formula & space group & case & functional & mean atomic volume [Å³ per atom] & experiment \\
\hline
rhombohedral Si2CGe & R3m & biaxial ε_∥ = -0.8%, (0001) plane & PET-OMat-S (machine-learned potential) & 15 & - \\
3C-gallium monophosphide & - & - & DFT (PBE) & 21 & volume 20.24 Å³/atom (diffraction) \\